orthorhombic Co2PtIr2Al3 in Pmm2, in the Co2PtNi2Al3 lattice / MS-PBEl / density of states within about 0.2 eV of the Fermi energy: 0.521 states/eV per atom / DOS spin polarization near EF: 15.58 % / highest spin magnetic moment among all atomic sites: 0.835 Bohr magnetons
orthorhombic Au4Mg3 in Immm, in the Au4Ag3 lattice / GGA-PBEsol / density of states within about 0.2 eV of the Fermi energy: 0.272 states/eV per atom
VPtSe3Te in Cm, +3% biaxial strain in the (100) plane / r²SCAN+D3(BJ) (remark: doubtful: the average over energy may be far from the value at the Fermi level itself, and can even change the other way) / density of states within about 0.2 eV of the Fermi energy: 0.371 states/eV per atom / DOS spin polarization near EF: 56.65 %
tetragonal Sr2RhCoN in P4/mmm / GGA-PBEsol (remark: doubtful) / density of states within about 0.2 eV of the Fermi energy: 0.955 states/eV per atom
tetragonal ZrIrGa5 in P4/mmm, +2% biaxial (001) strain at constant perpendicular cell length / GGA-PBEsol / density of states within about 0.2 eV of the Fermi energy: 0.408 states/eV per atom / average of the two in-plane principal stresses (tension taken as positive): 4.781 GPa
tetragonal MgTiPt6 in P4/mmm / DFT-LDA / density of states within about 0.2 eV of the Fermi energy: 0.651 states/eV per atom
tetragonal CaCrO2 in P4/mmm / GGA-PBEsol (remark: not the ground state) / density of states within about 0.2 eV of the Fermi energy: 0.763 states/eV per atom / average Fermi velocity: 2.289 10⁵ m/s / DOS spin polarization near EF: 54.78 % / highest spin magnetic moment among all atomic sites: 2.454 Bohr magnetons
hexagonal Mg2NiAl in P63/mmc, +1.5% strain applied along the [1-100] axis / GGA-PBEsol / density of states within about 0.2 eV of the Fermi energy: 0.360 states/eV per atom / strain energy Es: 1.013 meV atom⁻¹ / uniaxial stress (tension positive): 1.343 GPa
tetragonal WRu8 in I4/mmm / r²SCAN / density of states within about 0.2 eV of the Fermi energy: 1.080 states/eV per atom / G_Hill: 175.3 GPa / E_VRH: 447.0 GPa / elastic tensor component C11: 607.3 GPa / elastic tensor component C12: 131.3 GPa / elastic tensor component C13: 254.8 GPa
tetragonal Rh2CuAl3 in P4/mmm / vdW-DF3-opt1 / density of states within about 0.2 eV of the Fermi energy: 0.241 states/eV per atom
HfTiMo2N2 in Pm, +4.5% shear strain between [001] and [010] / MS-PBEl / density of states within about 0.2 eV of the Fermi energy: 0.438 states/eV per atom / strain energy Es: 12.88 meV atom⁻¹ / shear stress τ: 7.153 GPa
CrMn2Ir in Fm-3m / rSCAN (remark: doubtful: the run may have ended in a false, metastable or unconverged electronic or spin state) / density of states within about 0.2 eV of the Fermi energy: 1.209 states/eV per atom / average Fermi velocity: 2.069 10⁵ m/s / DOS spin polarization near EF: 75.94 % / highest spin magnetic moment among all atomic sites: 3.749 Bohr magnetons
CoPdNi2Si4 in Pm, +3% biaxial strain in the (001) plane / GGA-PBEsol / density of states within about 0.2 eV of the Fermi energy: 0.287 states/eV per atom / strain energy Es: 19.15 meV atom⁻¹ / average of the two in-plane principal stresses (tension taken as positive): 8.079 GPa
tetragonal ordered CaAl0.5Ga0.5N in P4mm, in the Ca2InGaN2 lattice / r²SCAN (remark: doubtful: the k-mesh, or the interpolation on it, may be too coarse) / density of states within about 0.2 eV of the Fermi energy: 0.136 states/eV per atom
tetragonal PtAu4Li4 in I4/mmm / GGA-PBEsol / density of states within about 0.2 eV of the Fermi energy: 0.249 states/eV per atom
La3RhAl3Sn2 in P-62m / mBEEF / density of states within about 0.2 eV of the Fermi energy: 0.377 states/eV per atom
rhombohedral Ge3Si6C in R3m, ε_biax = -1% in the (0001) plane / GFN1-xTB (tight binding) / density of states within about 0.2 eV of the Fermi energy: 0.108 states/eV per atom
rhombohedral Cu6Ga in R-3m / HISS+SOC / density of states within about 0.2 eV of the Fermi energy: 0.236 states/eV per atom
cubic CsHgCl3 / r²SCAN / density of states within about 0.2 eV of the Fermi energy: 0.101 states/eV per atom / G_Hill: 13.05 GPa / E_VRH: 34.76 GPa / elastic tensor component C11: 56.24 GPa / elastic tensor component C12: 23.54 GPa / elastic tensor component C44: 11.22 GPa
orthorhombic LaPdInGa2 in Imm2, +4.5% biaxial (100) strain at constant perpendicular cell length / GAM / density of states within about 0.2 eV of the Fermi energy: 0.606 states/eV per atom
hexagonal Lu2N in P63mc / rSCAN / density of states within about 0.2 eV of the Fermi energy: 0.632 states/eV per atom
NiAs-type PtSn in P63/mmc / LDA (VWN) / density of states within about 0.2 eV of the Fermi energy: 0.369 states/eV per atom / average Fermi velocity: 9.689 10⁵ m/s
orthorhombic HfRh5 in Cmmm, ε_biax = -0.5% in the (001) plane / GGA-PBEsol / density of states within about 0.2 eV of the Fermi energy: 1.137 states/eV per atom / strain energy Es: 0.853 meV atom⁻¹ / average of the two in-plane principal stresses (tension taken as positive): -1.981 GPa
hexagonal CsCoCl3 in P63/mmc, ε_biax = +1.5% in the (0001) plane / r²SCAN / density of states within about 0.2 eV of the Fermi energy: 1.232 states/eV per atom / DOS spin polarization near EF: -100 % / highest spin magnetic moment among all atomic sites: 2.590 Bohr magnetons / average of the two in-plane principal stresses (tension taken as positive): 0.750 GPa [lab value: unstrained CsCoCl3 (P63/mmc): ordered moment = 3.11 μB (single crystal, for Co, neutron diffraction)]